DFT results

We ran DFT-PBEsol on ZnBi₂SnO₆ (Cm, No. 8) (remark: doubtful: it includes the strain energy of another functional's geometry) and found that its formation enthalpy is -1.41 eV/atom. When YPbPS (P4/mmm) (-3% biaxial strain in the (001) plane) is calculated with MACE-MPA-0 (machine-learned potential), the min. optical phonon freq. at Γ (imag. as negative) is 49.47 cm^-1. When TlPbI₂Br (Pmmm, No. 47) is calculated with MACE-MPA-0 (machine-learned potential), the formation enthalpy is -0.79 eV/atom. We ran DFT-PBEsol on fluorite-type mercury difluoride (P = 10 GPa) (remark: doubtful) and found that its mean clamped-ion dielectric constant is 3.816. When cubic calcium titanium trioxide (Pm3̄m, No. 221) is calculated with WC, the electron effective mass is 0.53 m_0. When InGaS₂ (P6₃mc, No. 186) is calculated with r2SCAN+rVV10, the harmonic mean of the directional hole effective masses is 0.394 m_0. When Fe₂CoPt (Pmmm, No. 47) is calculated with MACE-MPA-0 (machine-learned potential), the polycrystalline shear modulus in the Voigt-Reuss-Hill approximation is 69.37 GPa, the polycrystalline Young's modulus (Hill) is 185.6 GPa, the Poisson's ratio (Hill) is 0.338, the longitudinal wave speed c_L in a polycrystal is 4.915 km/s, the polycrystalline shear wave velocity is 2.431 km/s and the θ_D from the mean sound velocity is 346.1 K. We ran CHGNet 0.3.0 (machine-learned potential) on Cu2NiTi3S8 (R-3m) (+1.6% biaxial strain in the (0001) plane, other dimensions held) and found that its ΔE vs. the undeformed cell is 4.098 meV per atom and its average in-plane normal stress (+ tensile, − compressive) is 2.333 GPa. When RuIn3 (P42/mnm) (+3.6% biaxial strain in the (001) plane) is calculated with DFT-PBEsol, the ΔE vs. the undeformed cell is 22.16 meV per atom and the average in-plane normal stress (+ tensile, − compressive) is 4.400 GPa. When Mg₂GeSiN₄ (I4̄, No. 82) (P = 10 GPa) is calculated with DFT-PBEsol (remark: without LO-TO splitting), the ω_max(Γ) is 856 cm^-1. Measurements on K4HgP2 (R-3m) find a volume of 35.78 Å³/atom (diffraction). We ran PET-OMat-S (machine-learned potential) on K₄HgP₂ (R3̄m, No. 166) and found that its cell volume per atom is 36.6 A^3/atom. We ran MACE-MPA-0+D3(BJ) (machine-learned potential) on tetragonal bismuth(III) oxychloride (P4/nmm, No. 129) (uniaxial strain ε = +1.5% along [110]) (remark: without LO-TO splitting) and found that its ω_max(Γ) is 466 cm^-1. When InAl₂BP₄ (P3m1, No. 156) (uniaxial strain ε = +1.5% along [0001]) is calculated with PET-OMAD-S (machine-learned potential) (remark: without LO-TO splitting), the ω_max(Γ) is 661 cm^-1. When GeSiC₂ (P6̄m2, No. 187) (P6̄m2 configuration, 0% heteroatomic pairs) is calculated with rev-vdW-DF2, the lattice parameter along the a axis is 3.168 angstrom, the length of lattice vector c is 6.897 angstrom, the calculated density is 3.456 g/cm3 and the ⟨d_NN⟩ is 1.829 angstrom. When BaCaZr₂O₆ (Pmm2, No. 25) is calculated with MACE-MPA-0 (machine-learned potential), the bulk modulus B is 129 GPa. We ran PET-OMAD-S (machine-learned potential) on Nb₃Mo₃PtAl (R3, No. 146) (uniaxial strain ε = +1% along [0001]) and found that its ΔE vs. the undeformed cell is 0.997 meV per atom and its uniaxial stress σ (positive in tension) is 2.018 GPa. When unstrained BaTiO3 (P4mm) is measured, the electron mass is 6.5 m_e. We ran DFT-PBE on rhombohedral BaTiO3 (R3m) (+3% biaxial strain in the (0001) plane) and found that its electron effective mass is 2.44 m_0. When CsCl-type LaHg (Pm-3m) is calculated with MS2 (remark: doubtful: it includes the strain energy of another functional's geometry), the formation enthalpy is -0.57 eV/atom. Measurements on GaN (P63mc) at ambient pressure find a volume of 11.52 Å³/atom (diffraction). When zinc-blende GaN (F-43m) (at 6 GPa) is calculated with DFT-PBEsol, the cell volume per atom is 11.0 A^3/atom. We ran r2SCAN+D3(BJ)-ATM on Li₅NCl₂ (R3̄m, No. 166) (under uniaxial strain of +1.5% in the [11̄00] direction, other dimensions fixed) and found that its calculated E_g (direct) is 2.700 eV. We ran DFT-PBE on GaAlSb₂ (R3m, No. 160) and found that its bulk modulus B is 47 GPa. We ran PBE+D3 on SnGe (Pmma) (+2.25% shear strain between [100] and [010]) and found that its ΔE vs. the undeformed cell is 0.964 meV per atom and its stress in shear is 0.450 GPa. When Hf2Mo2C3N (R3m) is calculated with DFT-PBEsol, the DOS within ~0.2 eV of E_F is 0.332 states/eV per atom. We ran DFT-PBEsol on Hg3Al2S6 (R3) and found that its cell volume per atom is 24.0 A^3/atom. We ran PET-MAD-S 1.6 (machine-learned potential) on Ti₂CSn MAX phase (+1.6% isotropic strain within the (0001) plane) and found that its cell volume per atom is 15.3 A^3/atom. When PdRuSi (P6̄2m, No. 189) (-1% isotropic strain within the (0001) plane) is calculated with DFT-PBEsol, the DOS within ~0.2 eV of E_F is 0.940 states/eV per atom, the spin polarisation of the electronic states near the Fermi level is -4.30 %, the highest spin moment of any atom is 0.100 Bohr magnetons, the ΔE vs. the undeformed cell is 2.310 meV per atom and the average in-plane normal stress (+ tensile, − compressive) is -2.534 GPa. When Mg₂CdZnO₄ (P3m1, No. 156) is calculated with DFT-PBEsol, the cell volume per atom is 12.9 A^3/atom. When InP (F-43m) is measured, the highest zone-centre phonon is 304 cm⁻¹ (at room temperature, by Raman scattering, on a single crystal). We ran Vashishta (force field) on zinc-blende InP (F-43m) (-2% biaxial strain in the (001) plane) (remark: without LO-TO splitting) and found that its ω_max(Γ) is 334 cm^-1. We ran hybrid DFT (HSE06) on IrSb3 (Im-3) and found that its calculated E_g (direct) is 0.593 eV. We ran DFT (LDA) on PbZrO₂Se (P4mm, No. 99) (-1% isotropic strain within the (100) plane) and found that its calculated E_g (direct) is 2.239 eV. We ran revPBE on AuB₃Sb₃ (Pm, No. 6) (remark: doubtful: it includes the strain energy of another functional's geometry) and found that its formation enthalpy is 0.57 eV/atom. When In (R-3m) is calculated with DFT (LDA), the DOS within ~0.4 eV of E_F is 0.442 states/eV per atom.